Calculated properties

| formula | space group | system | lab value | method | remark | result |
|---|---|---|---|---|---|---|
| Cd2ZnS2Se | I-4m2 | +1% biaxial strain in the (001) plane, other dimensions held | - | LDA | - | lowest ω_opt(Γ) (< 0 if imaginary) 43.29 cm^-1 |
| Mg6ZnO7 | R-3m | +0.8% uniaxial strain along [0001] | - | PBE | - | me* 0.42 m_e |
| GeBi2Se2Te2 | - | free-standing 2D crystal, uniaxially strained in-plane by +2%, normal to a shortest lattice vector | - | PBE | - | avg. NN distance rNN 2.951 Å; vertical height h between the lowest and highest atoms 10.77 Å; minimum first-shell coordination distance d_min of Se 2.900 Å; longest center-to-vertex distance in the Se coordination polyhedron 3.302 Å; resulting in-plane strain in the transverse direction -0.547 % |
| Al2Hf3Ba3C2 | P-4m2, No. 115 | - | - | SevenNet-l3i5 (machine-learned potential) | doubtful: it relaxed to a cell whose proportions differ from the given one's by over 8% | formation energy from the elements 0.26 eV/atom |
| Co2Mg2OF6 | Fd-3m, No. 227 | - | - | PBE+U | - | formation energy from the elements -2.72 eV/atom |
| FeRbCl3 | P6_3/mmc, No. 194 | (0001)-plane biaxial strain: +2%, cell clamped out of plane | unstrained FeRbCl3 (P63/mmc): ordered moment = 2 μB (for Fe, 1.6 K, neutron powder diffraction) | PBEsol | - | average DOS within approximately ±0.2 eV of the Fermi level 0.988 states/eV per atom; degree of spin polarisation around EF -100 %; largest atomic spin magnetic moment 3.467 μB; energy relative to the unstrained structure 2.005 meV/atom; average of the two in-plane principal stresses (tension taken as positive) 0.788 GPa |
| ScZnAlO4 | R3m | -2% biaxial strain in the (0001) plane | - | PBEsol | without LO-TO splitting | top zone-centre optical mode 689 cm^-1 |
| potassium hexafluoroantimonate (KSbF6) | P4_2/mcm, No. 132 | - | - | PBEsol+D3(BJ) | - | me* 0.94 m_e |
| GeV3C3Sn | P3m1, No. 156 | - | - | rVV10 | - | mean atomic volume 15.2 Å³ per atom |
| Co3Ti3SiGe2 | P-62m, No. 189 | - | - | PBEsol | doubtful | mean atomic volume 13.1 Å³ per atom |
| CoRh | P3m1, No. 156 | P3m1 atomic arrangement with 12% mixed pairs | - | WC | doubtful: it includes the strain energy of another functional's geometry | relative energy E_rel (reference: P63/mmc ordering) -1.943 meV/atom |
| Sn2Cu3Ag3 | Pm, No. 6 | - | - | PET-OMat-S (machine-learned potential) | - | formation energy from the elements 0.03 eV/atom |
| NbTi3B4 | Pm, No. 6 | (010)-plane biaxial strain: -3.6%, cell clamped out of plane | - | PBE | - | average DOS within approximately ±0.2 eV of the Fermi level 0.444 states/eV per atom; energy relative to the unstrained structure 53.19 meV/atom; average of the two in-plane principal stresses (tension taken as positive) -23.45 GPa |
| Ta2ScK2O8 | P4/mmm, No. 123 | - | - | r2SCAN | - | average DOS within approximately ±0.4 eV of the Fermi level 0.351 states/eV per atom |
| SnZr2Sr3O9 | P4/mmm, No. 123 | - | - | TPSS | - | formation energy from the elements -2.98 eV/atom |
| Zn4TeSSe2 | P3m1, No. 156 | -1% equibiaxial strain in (0001) | - | LDA | - | energy relative to the unstrained structure 2.307 meV/atom; average of the two in-plane principal stresses (tension taken as positive) -1.439 GPa |
| ordered Hf0.5Ti0.5N | C2/m, No. 12 | using the HfZrN2 cell parameters | - | PBEsol | - | average DOS within approximately ±0.2 eV of the Fermi level 0.352 states/eV per atom |
| Hf3SrBa2O9 | P-3m1, No. 164 | - | - | SevenNet-l3i5 (machine-learned potential) | - | c44 105.7 GPa; Poisson's ratio from the Hill-averaged bulk and shear moduli 0.247; longitudinal sound velocity vl (polycrystalline) 6.058 km s⁻¹; isotropic aggregate VS 3.509 km s⁻¹; Debye temperature ΘD from the average sound velocity 474.1 K |
| tetragonal lanthanum oxyfluoride | P4/nmm, No. 129 | uniaxial [110] strain of -2.4% | - | PBEsol | - | calculated lowest direct bandgap 4.617 eV |
| HfZr3N4 | P4/mmm | - | - | PBEsol | - | mass density 9.047 g/cm^3; avg. NN distance rNN 2.256 Å; lattice parameter along the a axis 3.208 Å; unit-cell parameter c 9.064 Å; average distance from the Zr site to its 6 nearest neighbors 2.270 Å |
| ReSnSe4 | P3m1, No. 156 | - | - | rev-vdW-DF2 | - | mass density 7.297 g/cm^3; avg. NN distance rNN 2.631 Å; lattice parameter along the a axis 3.691 Å; unit-cell parameter c 11.97 Å; average distance from the Se site to its 3 nearest neighbors 2.632 Å |
| zincblende gallium phosphide | F-43m, No. 216 | - | formation enthalpy = -24.4 kcal/mol (sphalerite, 298 K, dissociation pressure) | PBE | - | formation energy from the elements -0.42 eV/atom |
| hafnium germanate (HfGeO4) | P-42_1m, No. 113 | - | - | PBE | - | c13 139.5 GPa; c33 448.1 GPa; c44 110.8 GPa; Poisson's ratio from the Hill-averaged bulk and shear moduli 0.269; longitudinal sound velocity vl (polycrystalline) 6.698 km s⁻¹; isotropic aggregate VS 3.763 km s⁻¹ |
| Co12TaMo3 | R-3m, No. 166 | - | - | SevenNet-0 (machine-learned potential) | - | bulk modulus K 252 GPa |
| Zn2Cd2S3Se | P3m1, No. 156 | - | - | r2SCAN+rVV10 | - | lowest ω_opt(Γ) (< 0 if imaginary) 19.24 cm^-1 |
| Mo3WS4Te4 | Pm, No. 6 | +1.5% equibiaxial strain in (001) | - | MS2 | - | calculated energy band gap 0.58 eV |
| Ba2BiTaO6 | R-3 | +2.4% biaxial strain in the (10-10) plane, other dimensions held | Ba2BiTaO6 (R-3): band gap = 3.2 eV (film, 40 nm, optical absorption) | HSE06@PBE | doubtful: the cells may differ in a second way, such as a distortion that only some of them made, so their differences needn't come from the stated change | calculated lowest direct bandgap 3.735 eV |
| silica (SiO2) | I4_1/amd, No. 141 | - | - | non-SCC DFTB (tight binding) | - | ΔE (vs. Pccn phase) 299.5 meV/atom |
| GePb2C3 | P3m1, No. 156 | - | - | r2SCAN+rVV10 | - | average DOS within approximately ±0.2 eV of the Fermi level 0.276 states/eV per atom |
| Ti2HfSr3O9 | P-3m1, No. 164 | - | - | r2SCAN | - | formation energy from the elements -3.57 eV/atom |
| ordered Cd0.5Zn0.5Br2 | - | free-standing 2D crystal | - | MS2 | - | calculated lowest direct bandgap 4.025 eV |
| rocksalt silicon carbide | - | - | SiC (R3m): volume = 10.34 Å³/atom (diffraction) | PBEsol | - | mean atomic volume 8.2 Å³ per atom |